First-principles data

| Formula | Symmetry | System | Method | Remark | Result | expt. |
|---|---|---|---|---|---|---|
| TiMo2Ni | R-3m | - | DFT (PBEsol) | - | frequency of the lowest Γ-point optical mode (negative values denote imaginary frequencies) -84.93 1/cm | - |
| PdHg2 | C2/m, No. 12 | - | SG4 | - | N(E) within ~0.2 eV of EF 0.342 states/eV per atom | - |
| Zr4Ir2Co | R-3m | - | r2SCAN meta-GGA | - | ρ_calc 9.896 g cm⁻³; average distance from each atom to its closest neighbor 2.790 angstrom; a-axis lattice constant 4.589 angstrom; lattice parameter c 22.31 angstrom; average Zr-site bond length (first coordination sphere) 2.945 angstrom | - |
| AlB2-type CrB2 | - | uniaxial strain ε = +1% along [0001] | DFT (PBEsol) | - | magnetic moment 0.00 Bohr magnetons per atom | - |
| FeS | P-6m2, No. 187 | external pressure of 12 GPa | r2SCAN meta-GGA | not the ground state; doubtful | volume per atom 13.3 Å³/atom | FeS (P-62c) at ambient pressure: volume = 15.11 Å³/atom (diffraction) |
| TaTi2C | Cmmm | - | TASK | - | N(E) within ~0.2 eV of EF 0.636 states/eV per atom; avg. Fermi velocity vF 2.938 10⁵ m/s | - |
| Cs4CrGeBr12 | R-3m, No. 166 | uniaxial strain ε = +3% along [0001] | DFT (PBEsol) | - | volume per atom 33.5 Å³/atom | - |
| NaZnF3 | R3c, No. 161 | - | r2SCAN meta-GGA | - | effective mass of electrons 0.50 m_0 | - |
| CH4N2Se | Pmc2_1, No. 26 | lattice fixed to that of CH4N2S | rVV10 | doubtful: a control may not isolate what it is meant to, or may not be quite as described | computed band gap 2.61 eV | - |
| Li10GeP2S12 | P4_2mc, No. 105 | - | HSE12s | - | effective mass of electrons 0.45 m_0 | - |
| Hf3Ta2TiN6 | P3m1, No. 156 | - | PBEsol+DMFT | - | long-time d-shell moment in the paramagnet (maximum over sites) 0.075 μ_B; max. d-shell μ_inst 1.402 μ_B; ratio of the quasiparticle effective mass to the band mass 1.040 | - |
| Ga2InPAs2 | P3m1, No. 156 | - | PBEsol+D3 | doubtful: it includes the strain energy of another functional's geometry | ΔHf -0.27 eV per atom | - |
| PbSnO3 | R-3, No. 148 | - | DFT (PBEsol) | - | volume per atom 16.7 Å³/atom | PbSnO3 (Fd-3m): volume = 15.39 Å³/atom (diffraction) |
| SrMnWO6 | P312 | - | DFT (PBEsol) | - | volume per atom 13.2 Å³/atom | - |
| SbBSe | R-3m, No. 166 | (0001)-plane biaxial strain: +4.5% | r²SCAN+rVV10 | - | a-axis lattice constant 3.635 angstrom; lattice parameter c 32.08 angstrom; ρ_calc 5.742 g cm⁻³; average distance from each atom to its closest neighbor 2.526 angstrom; minimum distance from Se to its nearest neighbors 2.737 angstrom; longest Se–neighbour distance in the first coordination sphere 2.737 angstrom | - |
| Sr2Zr3O8 | C2/m, No. 12 | external pressure of 4 GPa | r2SCAN meta-GGA | - | effective mass of electrons 1.25 m_0 | - |